Calculated properties

crystal, symmetry, system, functional, remark, result, experiment
HfSbTe, Immm, -, SevenNet-0 (machine-learned potential), doubtful: it relaxed to a cell whose proportions differ from the given one's by over 8%, formation energy -0.65 eV atom⁻¹, -
RbK₂Bi(112̄0), P6̄m2, 12.4 Å thin film, r2SCAN, -, mean nearest-neighbour distance 3.599 Å; geometric slab thickness excluding atomic radii 10.16 Å; smallest interatomic separation 3.401 Å, -
YRh₂Ga₂(100), P4/nmm, 4.2 Å thin film, HSE06, -, work function 4.06 eV, -
selenium disulphide, P1, "indium on the selenium site (site 1 of 2), 1 of 12 replaced", mBEEF, doubtful, net spin magnetization integrated over the cell 0.998 Bohr magnetons, -
ZrRhZnIn, F-43m, "W substituting for Zr, 1 in 8", MACE-MPA-0 (machine-learned potential), -, substitution energy E_sub 2.83 eV, -
Zr₄CoNi(100), I422, 6.3 Å thin film, EAM (force field), -, surface energy γ 2.13 J/m2, -
RhIr2Te6, C2/m, -, HSE06, -, formation energy -0.50 eV atom⁻¹, -
Mn6Co5Ge, Cmmm, -, PBEsol, -, formation energy -0.01 eV atom⁻¹, -
Ti₂Co₇, -, "(001) film, t ≈ 12 Å, outermost Co atoms replaced with Cu", PBEsol, -, work function 4.98 eV, -
K₂Na₂ThO₄, C2/m, "barium on the potassium site, 1 of 6 replaced", r2SCAN, -, substitution energy E_sub -0.88 eV, -
CaMo2O4, Cmcm, "neutral Ca vacancy, 42-atom cell, from the pure elements", OFR2, doubtful: it includes the strain energy of another functional's geometry, formation enthalpy 2.66 eV, -
Nb3V3Fe2, Fmmm, -, MACE-MPA-0 (machine-learned potential), -, mean atomic volume 14.7 Å^3/atom, -
ordered Si₀.₅Ge₀.₅C, Pmn2₁, -, LDA, -, mean atomic volume 11.5 Å^3/atom, -
NbGa(101), I4₁/amd, 10.7 Å thin film, SOGGA, -, work function 3.94 eV, -
TaRh₃(0001), P6₃/mmc, 4.4 Å thin film, HISS, -, work function 4.81 eV, -
BiB₂O₄F, P3₂, "indium on the boron site (next to 1 F and 3 O), 1 of 6 replaced", AM05, -, computed largest energy gap near the Fermi level 3.261 eV; computed energy separation between the highest filled and lowest empty states 3.261 eV, "undoped BiB2O4F (P32): band gap = 4.43 eV (powder, 295 K, UV-Vis diffuse reflectance)"
Ga₃N₂As, P3m1, "neutral nitrogen-site vacancy (site 3 of 4), supercell of 36 atoms", r2SCAN, -, average displacement of first-nearest-neighbor atoms away from the defect site -0.032 Å; maximum host-atom displacement Δr_max 0.250 Å, -
triclinic cupric tungstate, -, -, HSE06, not the ground state, mean atomic volume 11.4 Å^3/atom, volume = 11.10 Å³/atom (diffraction)
CoGaGe, Pnma, "iridium on the cobalt site, 1 of 8 replaced", PET-OMat-S (machine-learned potential), -, substitution energy E_sub 0.06 eV, -
ordered Cd₀.₈Hg₀.₂Se₀.₂Te₀.₈, P1, "gallium on the cadmium site (site 4 of 4), 1 of 12 replaced", PBEsol, -, substitution energy E_sub 0.75 eV, -
MgAgCu2, I-4m2, -, MGGAC, -, computed electronic band gap 0.00 eV, -
ordered Zr₀.₂₅Ti₀.₇₅Pd₃, P4/mmm, "neutral zirconium-on-palladium antisite defect (site 1 of 5), 32-atom simulation cell, with respect to the elemental phases", PET-OMat-S (machine-learned potential), -, formation enthalpy 1.99 eV, -
Ba₂Ag₂NiO₂Se₂, I4/mmm, "antimony on the selenium site, 1 of 8 replaced", r2SCAN, -, largest local spin magnetic moment μ_spin 1.571 Bohr magnetons, -
scheelite-type calcium molybdenum oxide, -, "lutetium on the molybdenum site, doped with 25% lutetium", AM05+U, -, net spin magnetization integrated over the cell 3 Bohr magnetons; largest local spin magnetic moment μ_spin 0.568 Bohr magnetons, -
Ti₆Ni₇Al₁₆, Fm3̄m, "neutral nickel-site vacancy (site 2 of 2), supercell of 29 atoms", LDA, -, N(E) within ~0.4 eV of EF 0.475 states/eV per atom, -
V₅Pd(010), C2/m, 9.1 Å thin film, HSE06, -, N(E) within ~0.2 eV of EF 0.751 states/eV per atom, -
Ag₂SnTe₃(110), Cmc2₁, 13.5 Å thin film, LDA, -, EA 4.61 eV, -
sodium hexachloromolybdate(III), P3̄1c, "chromium on the molybdenum site, 1 of 4 replaced", BEEF-vdW, -, substitution energy E_sub -1.02 eV, -
LaGe₅, Immm, "neutral lanthanum-site vacancy, supercell of 24 atoms", HSE06, -, N(E) within ~0.4 eV of EF 0.370 states/eV per atom, -
Sn4SSe7, -, "Bi substituting for Se (site 7 of 7) in a sheet, 1 in 21", optB86b-vdW, doubtful, work function 5.73 eV, -
Li₂CaAg₂P₂, R3̄m, -, PET-OMat-S (machine-learned potential), -, lowest optical-branch frequency at the BZ center (negative for an imaginary mode) 63.46 1/cm, -
CaIrP(001), P2₁3, 9.2 Å thin film, r2SCAN, -, work function 3.89 eV, -